First-principles data

When spinel CdAl2O4 [Fd-3m] is calculated with HSE06, the heat of formation is -2.6 eV atom⁻¹. In the lab, CdAl2O4 (Fd-3m) shows a formation enthalpy of -1917 kJ/mol, or -2.838 eV/atom (298 K, Kubaschewski's thermochemical tables). When tetragonal Zn₂HgMgTe₄ [I-4] is calculated with LDA, the heat of formation is -0.4 eV atom⁻¹. When monoclinic Ti₂ZrHfS₄Se₄ [C2/m] is calculated with rVV10, the heat of formation is -1.4 eV atom⁻¹. When Fe5CoPdPt3 [Pmm2] is calculated with r2SCAN+rVV10 (remark: doubtful: it includes the strain energy of another functional's geometry), the heat of formation is -0.2 eV atom⁻¹. When triclinic TiZnO₃ [P-1] is calculated with HSE06, the heat of formation is -2.5 eV atom⁻¹. Measurements on TiZnO3 (R-3) find a formation enthalpy of -309.1 kcal/mol (298 K). When V2Mo2Si7Ge [Cm] is calculated with BEEF-vdW, the heat of formation is -0.4 eV atom⁻¹. We ran r2SCAN+rVV10 on a nanosheet of monoclinic HfIn₂Se₃ [P2₁/m] (layer number N = 1) (remark: doubtful: it includes the strain energy of another functional's geometry) and found that its heat of formation is -0.9 eV atom⁻¹. We ran r2SCAN+D3(BJ)-ATM on orthorhombic BiSc₂SbO₈ [Cmmm] and found that its heat of formation is -2.4 eV atom⁻¹. When orthorhombic ZnNi₂La₂ [Immm] is calculated with MACE-MPA-0 (machine-learned potential), the heat of formation is -0.4 eV atom⁻¹. When orthorhombic V₃SiC [Pnma] is calculated with r²SCAN, the heat of formation is -0.7 eV atom⁻¹. We ran PBEsol on orthorhombic Pd₇Fe₂ [Fmmm] and found that its heat of formation is -0.1 eV atom⁻¹. When Mn5PtC2 [Immm] is calculated with MACE-MPA-0 (machine-learned potential), the heat of formation is -0.2 eV atom⁻¹. We ran PBEsol on MnFe2Ni [P-6m2] (remark: doubtful) and found that its heat of formation is 0.0 eV atom⁻¹. We ran optB88-vdW on Sn5Si3Ge2 [Cm] (remark: doubtful: it includes the strain energy of another functional's geometry) and found that its heat of formation is 0.1 eV atom⁻¹. When monoclinic Ga₄SiO₈ [C2/m] is calculated with BEEF-vdW (remark: doubtful: it includes the strain energy of another functional's geometry), the heat of formation is -2.0 eV atom⁻¹. We ran HSE06 on tetragonal GaInTi₂ [P4/mmm] (remark: doubtful: it includes the strain energy of another functional's geometry) and found that its heat of formation is -0.4 eV atom⁻¹. When orthorhombic Al₂GeO₅ [Cmcm] is calculated with SCAN (remark: doubtful: it includes the strain energy of another functional's geometry), the heat of formation is -2.8 eV atom⁻¹. When a nanosheet of monoclinic Ga₄S₃Te₃ [Cm] (layer number N = 1) is calculated with r2SCAN+D3(BJ)+SOC (remark: doubtful: it includes the strain energy of another functional's geometry), the heat of formation is -0.4 eV atom⁻¹. We ran MACE-MPA-0 (machine-learned potential) on Ti8Ni2CuAg [I4/mmm] and found that its heat of formation is -0.2 eV atom⁻¹. When orthorhombic Sn₂Ni₃Sb [Cmcm] is calculated with r2SCAN+rVV10, the heat of formation is -0.3 eV atom⁻¹. We ran PBEsol on orthorhombic Ag₂ClBr [Fmm2] and found that its heat of formation is -0.4 eV atom⁻¹. We ran r²SCAN on monoclinic PbSr₂C₃O₉ [C2] and found that its heat of formation is -2.1 eV atom⁻¹. When monoclinic SnInCu₃Pd₄ [Cm] is calculated with r2SCAN+rVV10 (remark: doubtful: it includes the strain energy of another functional's geometry), the heat of formation is -0.3 eV atom⁻¹. We ran PBEsol on monoclinic Ni₄TiZrHfP₄ [Pm] and found that its heat of formation is -1.1 eV atom⁻¹. When Hf3Pt2Se10 [C2/m] is calculated with PET-MAD-S 1.6+D3(BJ) (machine-learned potential), the heat of formation is -1.1 eV atom⁻¹. When orthorhombic AlGa₂NiRu₂Ti₃ [Amm2] is calculated with AM05, the heat of formation is -0.6 eV atom⁻¹. When orthorhombic VB [Pnma] is calculated with RPA@r2SCAN, the heat of formation is -0.8 eV atom⁻¹. In the lab, VB (Cmcm) shows a formation enthalpy of -0.718 eV/atom (298 K). When trigonal GaLaN₂ [P3₁21] is calculated with PET-OMAD-S (machine-learned potential), the heat of formation is -0.8 eV atom⁻¹. When RuIr2Si2 [P-3m1] is calculated with OFR2 (remark: doubtful: it includes the strain energy of another functional's geometry), the heat of formation is -0.5 eV atom⁻¹. When a nanosheet of rhombohedral Bi₂S₂Te [R-3m] (layer number N = 1) is calculated with PBEsol+D3(BJ) (remark: doubtful: it includes the strain energy of another functional's geometry), the heat of formation is -0.2 eV atom⁻¹. We ran r²SCAN on tetragonal AuMn₂Zr₃ [P4/mmm] and found that its heat of formation is -0.1 eV atom⁻¹. We ran HSE06 on trigonal RuNb₂ [P-3m1] (remark: doubtful: it includes the strain energy of another functional's geometry) and found that its heat of formation is -0.4 eV atom⁻¹.